DFT-PBEsol run on tetragonal AlGaSb2 (P-4m2), pressure: 1 GPa finished: computed band gap E_g = 0.36 eV
vdW-DF-cx run on NiAs-type MoN (P63/mmc), +4.5% equibiaxial strain in (0001) finished: D(E) averaged from about 0.2 eV below to about 0.2 eV above E_F = 0.520 states/eV per atom, mean Fermi speed = 6.164 10⁵ m/s
MS2 run on CoNiSi4 (P4/mmm) finished: D(E) averaged from about 0.2 eV below to about 0.2 eV above E_F = 0.181 states/eV per atom
DFT-PBEsol run on monoclinic VNb2WO8 (Pm), +3% [100] uniaxial strain finished: maximum distance from O to its first-shell neighbors = 2.071 Å, average lateral strain = -1.230 %
MACE-MPA-0 (machine-learned potential) run on wurtzite InP finished: mean atomic volume = 26.7 A^3/atom; vs experiment: InP (F-43m): volume = 25.27 Å³/atom (diffraction)
DFT-PBEsol run on tetragonal Au2C (P42/mnm) finished: D(E) averaged from about 0.2 eV below to about 0.2 eV above E_F = 0.745 states/eV per atom
AM05 run on MnFePd6 (Fm-3m) finished: D(E) averaged from about 0.2 eV below to about 0.2 eV above E_F = 0.785 states/eV per atom, spin polarization near the Fermi level = -17.68 %, maximum spin magnetic moment on a single atom = 3.930 μ_B
PET-MAD-S 1.6 (machine-learned potential) run on trigonal PbSi5Ge6 (P3m1) finished: heat of formation = 0.11 eV per atom
DFT-PBE run on monoclinic SiGe (Cm), -0.8% equibiaxial strain in (010) finished: unit cell dimension a = 13.05 Å, length of lattice vector b = 3.983 Å, unit-cell edge length c = 5.566 Å, mass density = 3.832 g/cm3, avg. NN distance r_NN = 2.391 Å, shortest bond length from Si to its first coordination sphere = 2.355 Å
DFT-PBE run on hexagonal Hf3P2S3 (P-62m) finished: mean atomic volume = 19.5 A^3/atom
DFT (r2SCAN) run on cubic LaLi2 (Fd-3m) finished: computed band gap E_g = 0.00 eV
DFT (r2SCAN) run on PbCdS2 (P4/mmm), at 1.5 GPa finished: mean atomic volume = 23.0 A^3/atom
DFT-PBEsol run on TaNbN2 (P3m1) finished: heat of formation = -0.92 eV per atom
SevenNet-0 (machine-learned potential) run on monoclinic Si5GeP8 (Pm) finished: mean atomic volume = 21.3 A^3/atom
HSEsol run on rock-salt CdS (Fm-3m) finished: computed band gap E_g = 1.09 eV; vs experiment: CdS (P63mc): band gap = 2.42 eV
hybrid DFT (HSE06) run on rhombohedral Ni4MgS8 (R-3m) finished: computed band gap E_g = 0.00 eV